When RuAs4 (space group P21/c, #14) is calculated with r2SCAN+rVV10, the magnetic moment per atom is 0.00 μ_B/atom.
We ran r2SCAN meta-GGA on Li2TiS3 (space group P-1, #2) and found that its magnetic moment per atom is 0.00 μ_B/atom.
We ran r2SCAN meta-GGA on half-Heusler MgCuSb and found that its ρ(300 K) for 8 nm × 8 nm wire from r2SCAN is 80.0 μΩ-cm.
We ran r2SCAN meta-GGA on Rb3KBa4Ti4Nb4O24 (space group Cm, #8) and found that its maximum electromechanical coupling coefficient k_t² is 50.9 %, its maximum longitudinal piezoelectric coefficient d33 is 225.8 pC/N, its maximum longitudinal piezoelectric stress coefficient is 5.51 C/m², its max. clamped-film piezoelectric constant e31,f is 11.14 C/m², its largest g33 over all crystal orientations is 141.0 mV m/N and its largest ratio of the squared effective piezoelectric coefficient e31,f to the absolute permittivity is 110.1 GPa.
We ran r2SCAN meta-GGA on the (0001) facet of 6H-BaRuO3 and found that its work function is 4.05 eV.
When CoVO4 (space group Cc) is calculated with r2SCAN+U, the volume per atom is 9.3 Å³/atom.
We ran phonons at Γ and the response to a field (r2SCAN) on Ag2PdO3 (space group Cm, #8) (temperature: 900, bands: hse06, carriers: electrons, doping: 19) and found that its AMSET input static dielectric constant ε0 is 15.4 and its effective polar optical phonon energy is 34 meV.
When CsK2Sb (space group Fm-3m) is calculated with r2SCAN+rVV10, the magnetic moment per atom is 0.00 μ_B/atom.
We ran r2SCAN+U on BaMn2O3 (space group Immm) and found that its calculated density is 5.75 g/cm3 and its decomposition energy (negative if stable) is -16 meV per atom.
When Cs4Pd (space group P4/mcc, #124) is calculated with r2SCAN+rVV10, the magnetic moment per atom is 0.13 μ_B/atom.
We ran r2SCAN, for the best-conducting or the mean polarisation on BaNiH3 (space group Pm-3m, #221) and found that its lowest plasmon energy (best-conducting or mean polarization) is 1.57 eV.
We ran r2SCAN+rVV10 on sanbornite (BaSi2O5) and found that its volume per atom is 14.8 Å³/atom. Measurements on it find a volume of 15.05 Å³/atom (diffraction).
When SnAs2 (space group Pbam) (temperature: 300, bands: hse06, carriers: electrons, doping: 19) is calculated with r2SCAN's bands fitted to HSE06's (with spin-orbit coupling), the electronic band gap used (HSE06 hybrid functional, spin-orbit effects included) is 0.88 eV.
We ran r2SCAN+U on TlNbWO6 (space group F-43m, #216) and found that its calculated density is 7.87 g/cm3 and its decomposition energy (negative if stable) is 153 meV per atom.
When Nb2Ru4CdSn (space group I41/amd, #141) is calculated with r2SCAN+rVV10, the volume per atom is 15.7 Å³/atom.
We ran r2SCAN meta-GGA on MgS (space group P63/mmc, #194) and found that its calculated Eg^dir is 3.64 eV.
When Ti2TeO6 (space group C2) is calculated with r2SCAN+rVV10, the ΔHf is -2.59 eV atom⁻¹.
We ran r2SCAN+rVV10 on Ba8O7 (space group P4/mmm) and found that its volume per atom is 22.6 Å³/atom.
When HfGeBr3Cl3 (space group R3) is calculated with HSE06 hybrid DFT, the calculated Eg^dir is 3.89 eV.
When Hg2GeTe4 (space group I-4, #82) (temperature: 600, bands: hse06, carriers: holes, doping: 19) is calculated with AMSET without the carriers' screening of phonons (r2SCAN's bands fitted to HSE06's, with spin-orbit coupling), the AMSET thermopower at 600 K for 10¹⁹ cm⁻³ hole doping is 302 μV K⁻¹, the maximum p-type power factor at 600 K from AMSET is 13.6 μW/(cm K²), the peak thermoelectric power factor (PF) for holes along the most favorable axis calculated with AMSET at 600 K is 14.4 μW/(cm K²), the AMSET peak σS² along the most favorable axis divided by σS² along the least favorable axis at equal p-type doping and 600 K is 1.1 and the maximum p-type thermoelectric figure of merit at 600 K (assumed κL) is 0.49.
When BiMg2SbO6 (space group R3, #146) (gap: HSE06) is calculated with MPB, on r2SCAN with the gap of HSE06, the min. wavelength for anomalous dispersion (negative β2) in a waveguide is 660 nm.
We ran r2SCAN meta-GGA on the (10-12) facet of YTaB4 (space group P6/mmm, #191) and found that its surface formation energy is 2.50 J/m².
We ran r2SCAN, for the best-conducting or the mean polarisation on Ca2Y6SbSe7 (space group R-3m) (remark: above a zero of ε1 at 1.96 eV that is too damped to count) and found that its lowest plasmon energy (best-conducting or mean polarization) is 16.18 eV.
We ran HSE06 hybrid DFT on Li2BaY2Sc2Te6 (space group R-3m, #166) and found that its calculated band gap Eg is 0.00 eV.